First-principles data

At the DFT (PBEsol) level, Cu2SnGeO6 in Pmm2 (remark: not the ground state) shows a max. atomic spin moment ms of 0.680 Bohr magnetons.
At the rMS-RPBEl level, HfCrSi2C4 in P3m1 (in the HfTaSi2C4 lattice) shows a max. atomic spin moment ms of 2.212 Bohr magnetons.
According to r2SCAN+rVV10, MnGaP2O8 in C2 (on the lattice of AlGaP2O8) has a max. atomic spin moment ms of 3.370 Bohr magnetons.
At the DFT-LDA level, RuCd2 in P4/mmm shows a max. atomic spin moment ms of 0.000 Bohr magnetons.
According to DFT (PBEsol), Ba2CrVSO5 in I4mm (in the Ba2CrNbSO5 lattice) has a max. atomic spin moment ms of 2.466 Bohr magnetons.
According to DFT-LDA, MoN2F4 in P-1 (-1.6% uniaxial deformation along [100]) has a max. atomic spin moment ms of 0.967 Bohr magnetons.
According to AM05, Mn2SnS4 in Cmmm ([010]–[100] shear strain: +1.5%) has a max. atomic spin moment ms of 4.184 Bohr magnetons.
At the DFT-LDA level, ScSbNi2O6 in R3 (remark: not the ground state) shows a max. atomic spin moment ms of 1.526 Bohr magnetons. In the lab, it shows an ordered moment of 1.72 μB (for Ni, 4 K, neutron powder diffraction).
At the DFT (PBEsol) level, Li2CrOCl5 in Cm shows a max. atomic spin moment ms of 0.792 Bohr magnetons.
At the DFT (PBEsol) level, BaRhAsO6 in P312 (on the lattice of BaRhSbO6) shows a max. atomic spin moment ms of 0.903 Bohr magnetons.
At the DFT-LDA level, RbScMnCl6 in P312 shows a max. atomic spin moment ms of 4.295 Bohr magnetons.
At the LDA+U level, double perovskite Sr2CrSbO6 in C2/m shows a max. atomic spin moment ms of 2.779 Bohr magnetons. As measured, Sr2CrSbO6 (P-1) has an ordered moment of 2.368 μB (for Cr, 2 K, neutron powder diffraction).
At the r2SCAN meta-GGA level, MgMn3SeSTe2 in Pm (in the MgCd3SeSTe2 lattice) shows a max. atomic spin moment ms of 4.575 Bohr magnetons.
At the HSE06 hybrid DFT level, CuNiO2 in C2/m (+0.5% equibiaxial strain in (001)) (remark: doubtful) shows a max. atomic spin moment ms of 1.664 Bohr magnetons.
According to r2SCAN meta-GGA, CaMo2O4 in I4_1/amd (+3.6% uniaxial deformation along [100]) has a max. atomic spin moment ms of 1.686 Bohr magnetons, an energy relative to the unstrained structure of 13.10 meV/atom and a uniaxial stress (tension positive) of 9.705 GPa.
At the DFT-LDA level, MnZn3Te4 in P-42m (-0.8% equibiaxial strain in (110)) shows a max. atomic spin moment ms of 4.645 Bohr magnetons.
At the r2SCAN-L level, Fr2RhF5 in P4/mmm shows a max. atomic spin moment ms of 0.000 Bohr magnetons.
At the WC level, BaMo2O4 in Imma shows a max. atomic spin moment ms of 1.981 Bohr magnetons.
At the HSE06 hybrid DFT level, CsLiMnTe2 in I-4m2 (+1.6% biaxial strain in the (001) plane) (remark: not the ground state) shows a max. atomic spin moment ms of 4.660 Bohr magnetons, an energy relative to the unstrained structure of 2.163 meV/atom and an average in-plane normal stress (+ tensile, − compressive) of 0.636 GPa.
At the SCAN level, Li2MnSnSe4 in I-4 (-1.5% equibiaxial strain in (001)) shows a max. atomic spin moment ms of 4.387 Bohr magnetons.
At the PBEsol+U level, InFeB2O6 in R-3 (+2% uniaxial strain along [11-20]) (remark: not the ground state) shows a max. atomic spin moment ms of 4.200 Bohr magnetons.
At the HSE06 hybrid DFT level, MnO (manganese(II) oxide) in P6_3mc (in the CdO lattice) shows a max. atomic spin moment ms of 4.455 Bohr magnetons. Measurements on unstrained MnO (rock-salt, Fm-3m) find an ordered moment of 4.7 μB (for Mn).
At the HSE06 hybrid DFT level, NiC2N2SeS in Cm (+1.5% uniaxial deformation along [010]) shows a max. atomic spin moment ms of 1.554 Bohr magnetons.
At the DFT (PBEsol) level, monoclinic Gd2O3 in C2/m shows a max. atomic spin moment ms of 6.851 Bohr magnetons.
At the r2SCAN meta-GGA level, CoNiF2Br2 in Pm shows a max. atomic spin moment ms of 2.607 Bohr magnetons.
According to PBEsol+SOC, Ca4ZnCuO6 in C2/m has a max. atomic spin moment ms of 0.479 Bohr magnetons and a maximum absolute site-resolved orbital moment m_orb of 0.020 Bohr magnetons.
At the WC level, Zn5NiO6 in C2/m ([100]–[010] shear strain: +1.5%) shows a max. atomic spin moment ms of 1.536 Bohr magnetons.
According to vdW-DF-cx, Co2GeS4 in I-42m has a max. atomic spin moment ms of 1.811 Bohr magnetons.
According to HSE06 hybrid DFT, CsErS2 in R-3m has a max. atomic spin moment ms of 2.998 Bohr magnetons.
At the rVV10 level, TiWS2Te2 in P-6m2 (+2% uniaxial deformation along [11-20], cell otherwise fixed) shows a max. atomic spin moment ms of 0.197 Bohr magnetons, an energy relative to the unstrained structure of 3.635 meV/atom and a uniaxial stress (tension positive) of 2.432 GPa.
According to EV93, ScNiAs in F-43m (on the lattice of ScPdAs) has a max. atomic spin moment ms of 0.000 Bohr magnetons.
At the MS0 level, BaNi2Ge2O7 in I4/mmm (remark: not the ground state) shows a max. atomic spin moment ms of 1.704 Bohr magnetons.